Crystal  Symmetry  System  Method  Remark  Result  measured
RePtSb  F-43m  -  PBEsol  without LO-TO splitting  maximum zone-center phonon frequency (no LO-TO splitting) 159 cm⁻¹  -
Cu2Mn2AsSb  P4mm  -  PBEsol  -  E_form 0.07 eV per atom  -
hexagonal Ge2Sb2Te5  P-3m1  uniaxially strained by -1% along [1-100]  PBE0@PBE  -  calculated E_g (direct) 0.996 eV  unstrained Ge2Sb2Te5 (hexagonal, P-3m1): optical gap 0.5 eV
NaMnP  P4/nmm  -  PBE  -  lattice parameter a 3.755 angstrom; lattice parameter c 7.083 angstrom; volumetric mass density 3.621 g/cm³; average nearest-neighbor distance ⟨d_NN⟩ 2.502 angstrom  a = 4.086, c = 6.884 Å (neutron powder diffraction), density 3.13 g/cm³ (Cu2Sb type, measured density)
trigonal Te  P3221  +0.8% biaxial strain in the (0001) plane  r²SCAN+D3(BJ)  -  lattice parameter a 4.501 angstrom; lattice parameter c 5.910 angstrom; volumetric mass density 6.131 g/cm³; average nearest-neighbor distance ⟨d_NN⟩ 2.846 angstrom; minimum first-shell distance around Te 2.846 angstrom; maximum distance from Te to its first-shell neighbors 2.846 angstrom  unstrained Te (P3221): a = 4.456, c = 5.928 Å (293 K, selected value from a critical compilation); unstrained Te (metallic, P3121): density 6.25 g/cm³ (293 K)
In2GaAlN4  P3m1  P3m1 order with 10% unlike pairs  PBEsol  -  energy measured from that of the P3m1 ordering with an unlike-pair fraction of 20% 0.696 meV/atom  -
InScO3  P63/mmc  -0.5% equibiaxial strain in (0001)  PBEsol  -  lattice parameter a 3.408 angstrom; lattice parameter c 12.56 angstrom; volumetric mass density 5.464 g/cm³; average nearest-neighbor distance ⟨d_NN⟩ 2.075 angstrom; minimum first-shell distance around In 2.221 angstrom; maximum distance from In to its first-shell neighbors 2.221 angstrom  -
SiGe  Cm  -  GFN1-xTB (tight binding)  -  cell volume per atom 23.1 Å³/atom  -
TaVO5  Cm  -  GW (G0W0 from PBE)  -  calculated E_g 3.30 eV  -
Ge3C  P-6m2  -  PBE  without LO-TO splitting  maximum zone-center phonon frequency (no LO-TO splitting) 759 cm⁻¹  -
MnPS3  C2/m  -  rev-vdW-DF2  -  mean radius of the first coordination shell around the sulfur site 2.281 angstrom  -
Al5B2N7  R3m  at the lattice parameters of Ga5B2N7  PBEsol  -  calculated E_g (direct) 3.636 eV  -
VRuSi  P-62m  -  PBE  -  net magnetization 0.25 μB/atom  -
Ba2LaCu3O7  Pmmm  -  PBEsol  -  lattice parameter a 3.858 angstrom; lattice parameter b 3.909 angstrom; lattice parameter c 11.67 angstrom; volumetric mass density 6.758 g/cm³; average nearest-neighbor distance ⟨d_NN⟩ 2.095 angstrom; minimum first-shell distance around La 2.485 angstrom  a = 3.897, b = 3.934, c = 11.791 Å (X-ray powder diffraction, on the paper's own axes)
Co4SO7  I-4m2  -  PBE+U  -  net magnetization 0.00 μB/atom  -
ordered Si0.75Ge0.25O2  Cmmm  -  PBE  -  Hill shear modulus 178.2 GPa; Hill Young's modulus E_H 432.7 GPa; Poisson's ratio (Voigt–Reuss–Hill average) 0.214; polycrystalline longitudinal elastic wave velocity v_l 10.25 km s⁻¹; v_t (polycrystal) 6.179 km s⁻¹  -
beta-Si3N4  P63/m  -2.4% equibiaxial strain in (0001)  PBEsol  without LO-TO splitting  maximum zone-center phonon frequency (no LO-TO splitting) 1077 cm⁻¹  unstrained Si3N4 (beta, P63/m): highest zone-centre phonon 1045 cm⁻¹ (ceramic, 300 K, micro-Raman)
SnSi5C6  Cm  -  PBEsol  -  orientationally averaged effective hole mass (harmonic average) 0.737 m₀  -
Pt4GeV  P-6m2  -2.4% equibiaxial strain in (0001)  r2SCAN  -  spin polarisation of the electronic states near the Fermi level 53.28 %; largest local magnetic moment (spin contribution) 1.515 Bohr magnetons; total energy per atom referenced to zero strain 23.12 meV/atom; mean in-plane stress σ_∥ (positive = tensile) -10.09 GPa  -
NaLi3H8N4  C2  at 4.5 GPa  PBEsol  -  calculated E_g (direct) 3.288 eV  -
MgZn2S2Se  P3m1  -  HSEsol  -  calculated E_g (direct) 2.670 eV  -
ordered Ge0.625Si0.375  Pmm2  uniaxially strained by -0.75% along [100]  MACE-MPA-0 (machine-learned potential)  -  total energy per atom referenced to zero strain 0.447 meV/atom; uniaxial stress (tension positive) -0.869 GPa  -
Tb3Ni6Al2  Im-3m  -  PBE  -  cell volume per atom 16.1 Å³/atom  -
Mg2GeSiO6  R3  -  SCAN  doubtful: it includes the strain energy of another functional's geometry  E_form -2.73 eV per atom  -